## HgCu3S4 [Pm], at 4.5 GPa
PBEsol results
lattice constant a: 6.271 Å
lattice constant b: 3.596 Å
c-axis length: 6.279 Å
ρ: 6.092 g/cm³
mean nearest-neighbour (NN) spacing: 2.219 Å
average distance from the Cu site to its 4 nearest neighbors: 2.205 Å

## rutile GeO2 [P42/mnm], -1% biaxial strain in the (001) plane
PBE results
remark: without LO-TO splitting
highest phonon wavenumber at q = 0 (without LO–TO splitting): 804 cm⁻¹
experiment: unstrained GeO2 (rutile, P42/mnm): highest zone-centre phonon 870 cm⁻¹ (single crystal, nonpolarized backscattering Raman)

## hexagonal ZnS, started as wurtzite
PBE0@PBE results
theoretical lowest direct bandgap: 4.234 eV
experiment: band gap 3.91 eV (2H, 2 K, gap at Gamma)

## GeSi2O6 [C2], +3% biaxial strain in the (001) plane, other dimensions held
HSEsol results
theoretical lowest direct bandgap: 6.505 eV

## cubic SrTiO3 [Pm-3m]
B3LYP results
theoretical lowest direct bandgap: 3.913 eV
experiment: smallest direct gap 3.85 eV (spectroscopic ellipsometry at room temperature)

## Mg3Al2N4 [C2/c], -1.2% uniaxial strain along [100]
revTPSS results
direction-averaged hole mass mh (harmonic mean): 0.726 m_e

## LiZnGa2 [P2/m]
LDA results
density of states within about 0.4 eV of the Fermi energy: 0.287 states/eV per atom

## 3C-BaCrO3
LDA results
remark: not the ground state
net magnetic moment μ: 0.38 μB per atom

## SnCuO2 [P4mm]
rVV10 results
cell volume per atom: 16.1 Å3/atom

## CdSiCSe [P3m1], on the lattice of CdSiCS
LDA results
density of states within about 0.2 eV of the Fermi energy: 0.321 states/eV per atom
mean magnitude of the group velocity on the Fermi surface: 3.688 10⁵ m/s

## MgZn2O3 [C2/m]
PBE0@PBE results
theoretical lowest direct bandgap: 4.176 eV
experiment: MgZn2O3 (alloy, P63mc): band gap 3.99 eV (film, optical transmission)

## ordered Hf0.25Zr0.75O2 [Pmm2], -2.4% uniaxial strain along [010]
MACE-MPA-0 (machine-learned potential) results
cell volume per atom: 11.6 Å3/atom

## NbW3Ge2Si6 [Cm]
PBEsol results
cell volume per atom: 14.0 Å3/atom

## CsW2N6 [Fd-3m]
PET-OMAD-S (machine-learned potential) results
min. optical phonon freq. at Γ (imag. as negative): -141.1 cm⁻¹

## RhCoAu2 [C2/m], on the lattice of RhCoPt2
r²SCAN results
density of states within about 0.2 eV of the Fermi energy: 0.861 states/eV per atom
mean magnitude of the group velocity on the Fermi surface: 3.697 10⁵ m/s
spin polarization P close to the Fermi level: -62.53 %
maximum local spin moment: 2.119 Bohr magnetons

## Sc3In2N5 [C2/m], -0.75% uniaxial strain along [001]
PET-OMat-S+D3(BJ) (machine-learned potential) results
total energy per atom referenced to zero strain: 0.620 meV/atom
σ_uniaxial (tensile > 0): -2.338 GPa